First-principles data

Ti3Cu (Fm-3m); r2SCAN-L (remark: doubtful: the cells may be in different spin or electronic states, so their differences needn't come from the stated change); volume 16.0 Å3/atom [measured: Ti3Cu (P4/mmm): volume = 15.53 Å³/atom (diffraction)]
ordered AgBr0.75I0.25 (Pm-3m); HSE06; volume 25.9 Å3/atom
Cd2ZnTe3 (P3m1); Stillinger-Weber (force field); volume 31.9 Å3/atom
IrPt5 (P2/m); PBEsol; volume 14.9 Å3/atom
HfTaB4 (Pmmm); r2SCAN; volume 9.5 Å3/atom
Bi3Sb2Te (P-3m1); TM; volume 31.4 Å3/atom
ordered PbZn2S2.5Se0.5 (R3m); vdW-DF-cx; volume 24.7 Å3/atom
InPS3Se (P1), +3% uniaxial strain along [001]; PET-OMAD-S+D3(BJ) (machine-learned potential); volume 23.2 Å3/atom